| crystal | space group | case | theory | net magnetization [μB per atom] | expt. |
|---|---|---|---|---|---|
| Co4 Nb3 Ti1 | P4/mmm, No. 123 | - | DFT (PBE) | 0.77 | - |
| As1 Co1 Cr1 | P4/nmm, No. 129 | - | DFT (PBE) | 0.74 | - |
| Fe1 Ni1 | P4/mmm, No. 123 | keeping the FePt lattice | DFT (PBEsol) | 1.75 | unstrained Fe0.5Ni0.5 (alloy, Fm-3m): saturation moment per atom 1.69 μB (experimental value quoted from Swartzendruber et al.) |
| Hf1 O4 V1 | Cmmm, No. 65 | [001] axis strained by +2.25%, remaining dimensions unchanged | DFT (PBEsol) | 0.17 | - |
| CsV3F10 | Pmma | - | DFT (r2SCAN) | 0.00 | - |
| Al1 Co3 | P-6m2, No. 187 | - | LAK | 1.31 | - |
| Se4 V1 W1 | P-6m2, No. 187 | - | rSCAN | 0.16 | - |
| Bi1 Cl1 Mn2 | P3m1, No. 156 | external pressure of 6 GPa | AM05 | 0.00 | - |
| Na2Mn2AsSb | P4mm | - | LAK | 0.00 | - |
| Al1 O2 Se2 V1 | P-6m2, No. 187 | external pressure of 4 GPa | PBE+D3(BJ) | 0.07 | - |
| Mg2Mn9GaO16 | R3m | - | DFT (r2SCAN) | 1.36 | - |
| Al2 Co1 Cu1 | P4/mmm, No. 123 | - | DFT (PBE) | 0.12 | - |
| CoCuPt | P63/mmc | - | DFT (PBEsol) | 0.71 | - |
| Bi1 Fe2 O6 Ru1 | R3, No. 146 | - | DFT (LDA) | 0.09 | - |
| C1b MnPtSn | - | - | DFT (PBE) | 1.18 | saturation moment per atom 1.17 μB (ground state) |
| MnI2 | C2/m | - | DFT (PBEsol) | 0.00 | - |
| Al1 Ba3 O6 V1 | C2/c, No. 15 | - | DFT (r2SCAN) | 0.18 | - |
| Mo1 Re1 S3 Te1 | P3m1, No. 156 | external pressure of 1.5 GPa | PBE+D3(BJ) | 0.07 | - |
| Cr1 F12 K4 Pt1 | R-3m, No. 166 | ε_biax = +1.5% in the (0001) plane | DFT (r2SCAN) | 0.11 | - |
| C1 Cr1 N1 Ti1 | R3m, No. 160 | - | DFT (PBE) | 0.42 | - |
| CeCu2Ge2 | I4/mmm | +0.75% biaxial strain in the (001) plane | DFT (PBE) | 0.12 | - |
| VFeP2S6 | C2 | +1% biaxial strain in the (001) plane | hybrid DFT (HSE06) | 0.10 | - |
| Co3 Cu3 Fe2 | P4mm, No. 99 | - | DFT (r2SCAN) | 1.41 | - |
| CaCu5-type LaNi5 | P6/mmm, No. 191 | - | DFT (PBEsol) | 0.21 | - |